DFT results

| Compound | Space group | Functional | Result | measured |
|---|---|---|---|---|
| In2Pt2Pd | C2/c | r2SCAN meta-GGA | volume-normalized absorption cross section of a small nanosphere in water (400–700 nm) 21 μm²/μm³; volume-normalized absorption cross section of a small nanosphere in water (700–1350 nm) 5.0 μm²/μm³ | - |
| V2NaRb3O7 | C2/m | r2SCAN meta-GGA | m_h* along [10−1] 3.3 m₀; hole mass along the b-axis 5.7 m₀; effective hole mass 21° away from the [101] direction 22 m₀ | - |
| IrTi3N | Cmcm | r2SCAN meta-GGA | g(E_F) 0.36 per eV per atom | - |
| Sr2H3Cl | P-3m1 | r2SCAN meta-GGA | conduction-band density-of-states effective mass 1.3 m₀; conduction band effective density of states N_c at 300 K 3.7e+19 cm^-3; CB1–CB2 separation 0.63 eV; effective mass of a hole (m*_h) 0.40 m₀; hole density-of-states effective mass 0.59 m₀; hole effective density of states (Nv) at 300 K 1.1e+19 cm^-3 | - |
| C6H13Cl2Fe2NO11 | Cc | r²SCAN+U+rVV10 | atomic volume 11.1 Å³ per atom | volume = 11.45 Å³/atom (100 K, diffraction) |
| Eu4B4O11F2 | C2/c | r2SCAN meta-GGA | ⟨q_Bader⟩(Eu) 2.18 e; ⟨q_Bader⟩(B) 2.42 e; ⟨q_Bader⟩(O) -1.52 e; ⟨q_Bader⟩(F) -0.83 e | - |
| Ag2ClF | Cmce | r2SCAN meta-GGA | atomic volume 19.9 Å³ per atom | - |
| UCr2Cs2Se6 | C2/m | r²SCAN+rVV10 | effective mass of electrons 1.50 m₀ | - |
| AlRh5Hf2 | Pbam | r2SCAN meta-GGA | Hf-site V_zz 2.71 ×10²¹ V/m²; Hf quadrupolar asymmetry parameter η_Q 0.46; magnitude of C_Q(Hf) 221 MHz; frequency of the uppermost Hf NQR line 46.3 MHz; Al-site V_zz 1.44 ×10²¹ V/m²; Al quadrupolar asymmetry parameter η_Q 0.71 | - |
| C13H14N2O3S | P-1 | r²SCAN+rVV10 | C24 -1.8 GPa; C25 -1.8 GPa; C26 -0.4 GPa; C34 3.3 GPa; C35 -4.4 GPa; C36 -0.5 GPa | - |
| C14H13N3O4S2 | P-1 | r²SCAN+rVV10 | shortest O–S bond length 1.44 Å; shortest C–S bond length 1.73 Å | - |
| Sc5Si2As | I4/mcm | r2SCAN meta-GGA | ρλ along the worst axis 36.9 ×10⁻¹⁶ Ω m²; transport spin polarization P_t 4 % | - |
| KHgTlTe | F-43m | r²SCAN+rVV10 | effective mass of electrons 0.35 m₀ | - |
| Na2WTe4O12 | C2/c | r2SCAN meta-GGA | ⟨q_Bader⟩(Na) 0.89 e; ⟨q_Bader⟩(W) 3.10 e; ⟨q_Bader⟩(Te) 2.42 e; ⟨q_Bader⟩(O) -1.21 e | - |
| Fr2LiEuCl6 | Fm-3m | r²SCAN+rVV10 | frequency of the uppermost Cl NQR line 4.50 MHz | - |
| Al2BaO4 | P212121 | r2SCAN meta-GGA | conduction-band density-of-states effective mass 0.46 m₀; conduction band effective density of states N_c at 300 K 7.9e+18 cm^-3; CB1–CB2 separation 1.12 eV; effective mass of a hole (m*_h) 4.8 m₀; hole density-of-states effective mass 7.6 m₀; hole effective density of states (Nv) at 300 K 5.3e+20 cm^-3 | - |
| BiYGdO2 | I4mm | r2SCAN meta-GGA | heat of formation -2.90 eV/atom | - |
| Sr2Rh3ZnSb4 | P-4m2 | r2SCAN meta-GGA | n(Rh 4d) per atom summed over filled states 8.6; centroid of the occupied Rh 4d PDOS (E_F = 0) -2.40 eV; n(Zn 3d) per atom summed over filled states 10; centroid of the occupied Zn 3d PDOS (E_F = 0) -7.84 eV; n(Sb 5s) per atom summed over filled states 1.6; centroid of the occupied Sb 5s PDOS (E_F = 0) -9.99 eV | - |
| Li2BH6N | R-3 | r2SCAN meta-GGA | average Bader volume per Li atom 3.3 Å^3; average Bader volume per B atom 3.6 Å^3; average Bader volume per N atom 19.6 Å^3; average Bader volume per H atom 8.6 Å^3 | - |
| Al3PdCa2 | P63/mmc | r2SCAN meta-GGA | R(450 nm) 58 %; R(550 nm) 55 %; R(633 nm) 57 %; R(650 nm) 57 % | - |
| Li2B2O8H4 | P21/c | r²SCAN+rVV10 | effective mass of electrons 1.40 m₀ | - |
| Co4Ca3Si4 | I-43m | r2SCAN meta-GGA | Drude plasma frequency 2.25 eV; root-mean-square Fermi velocity 2.18 ×10⁵ m/s; figure of merit ρ_0λ 23.2 ×10⁻¹⁶ Ω m² | - |
| Rb2IBr8 | P-1 | r²SCAN+rVV10 | distance between nearest bromine atoms 2.53 Å; shortest I–Br bond length 2.66 Å; shortest Rb–Br bond length 3.53 Å | - |
| Ga2Pd2Y | P4/nmm | r2SCAN meta-GGA | ρ 7.99 g/cm3 | - |
| In2NiS4 | Imma | r2SCAN meta-GGA | G-modulus 33.0 GPa; Young's modulus of elasticity 87.2 GPa; Poisson's ratio (μ) 0.32; ρ 4.72 g/cm3; modulus of hydrostatic compression 81.6 GPa; universal anisotropy index (5G_V/G_R + K_V/K_R − 6) 1.1 | In2NiS4 (spinel, Fd-3m): density = 4.71 g/cm³ (298 K) |
| MnHf3B7 | Cmcm | r2SCAN meta-GGA | heat of formation -0.88 eV/atom | - |
| AgPdLa2 | Amm2 | r2SCAN meta-GGA | imaginary part of the dielectric constant due to interband transitions at 3 eV 9.5; imaginary part of the dielectric constant due to interband transitions at 5 eV 5.5 | - |
| GaBa4ON3 | Pbca | r2SCAN meta-GGA | ρ 5.87 g/cm3 | - |
| IrRh5V6 | C2/m | r2SCAN meta-GGA | N(E_F) including spin-orbit coupling 0.52 per eV per atom; spin-orbit-corrected cohesive energy E_coh 5.49 eV/atom | - |
| Al3ZnPt2 | Pmc21 | r2SCAN meta-GGA | volume-normalized absorption cross section of a small nanosphere in water (400–700 nm) 12 μm²/μm³; volume-normalized absorption cross section of a small nanosphere in water (700–1350 nm) 6.4 μm²/μm³ | - |
| RhCeH | Cmc21 | r2SCAN meta-GGA | n(Ce 5d) per atom summed over filled states 2.1; centroid of the occupied Ce 5d PDOS (E_F = 0) -2.83 eV; n(Ce 4f) per atom summed over filled states 1.1; centroid of the occupied Ce 4f PDOS (E_F = 0) -0.73 eV; n(Rh 4d) per atom summed over filled states 8.3; centroid of the occupied Rh 4d PDOS (E_F = 0) -2.82 eV | - |
| ThCuNaSe3 | Cmcm | r²SCAN+rVV10 | effective mass of electrons 1.10 m₀ | - |